Computed values

Sc5Sb4S [C2/m] by r2SCAN, with independent particles -> k (film, λ = 365 nm) 2.26, real part of the film's complex refractive index at 365 nm 2.66
ordered Ga0.5Al0.5Se [P-6m2] by r2SCAN+rVV10 -> density 4.27 g/cc, signed distance to the hull of all other phases (positive above) 44 meV atom⁻¹, E_coh per atom 3.79 eV per atom
SbSeSn [C2/m] by rev-vdW-DF2 -> theoretical band gap E_g 0.00 eV
(01-12) CNTa4 surface [P-3m1] by r2SCAN -> surface energy per unit area 2.31 J m⁻²
C2RhU2 [I4/mmm] by r2SCAN -> V/N 15.2 A^3/atom
AlNOZn [Pca2_1] by r2SCANh -> net spin moment 0.00 μ_B/atom
Ge3Os2 [Pbcn] by r2SCAN -> V/N 15.4 A^3/atom [lab value: volume = 14.96 Å³/atom (diffraction)]
(10-10) Hf3MoZn2 surface [P-3m1] by r2SCAN -> surface energy per unit area 2.02 J m⁻²
AsHS2 [Cc] by r2SCAN -> V/N 22.1 A^3/atom
Ba3MgTa2O9 [P-3m1] by r2SCAN -> lattice contribution to the thermal conductivity along a at 300 K (Boltzmann transport, r2SCAN functional) 6.37 W/(m·K), component of the lattice thermal conductivity tensor along b at 300 K (DFT-r2SCAN, BTE) 6.37 W/(m·K), lattice thermal conductivity along [001] at 300 K obtained by solving the BTE with r2SCAN force constants 5.56 W/(m·K), thermal-conductivity-weighted median phonon mean free path at 300 K from r2SCAN BTE calculations 28.2 nm, isotopically pure average lattice thermal conductivity at 300 K (r2SCAN, BTE) 6.13 W/(m·K), fractional four-phonon contribution to the inverse lifetime of heat-carrying phonons at 300 K from Boltzmann transport theory at the r2SCAN level 5.8 %
MgO5Zr2 [Cmcm] by HSE06 -> theoretical smallest direct band-gap energy E_g,dir 6.17 eV, theoretical band gap with SOC 6.04 eV
ordered PtSe0.25S0.75 [P-4m2] by r2SCAN+rVV10 -> density 10.36 g/cc, signed distance to the hull of all other phases (positive above) 22 meV atom⁻¹, E_coh per atom 5.01 eV per atom
Cu3GeLi [P2_1/m] by r2SCAN -> color coordinate difference a* − b* -0.1
(110) GaGe2NaO6 surface [C2/c] by r2SCAN -> ionisation energy 7.98 eV
Ba2ZnOsO6 [Fm-3m] by r2SCAN -> G 62 GPa, E-modulus 162 GPa
ordered Hf0.75Zr0.25N [P6_3/mmc] by r2SCAN -> G 173 GPa, E-modulus 429 GPa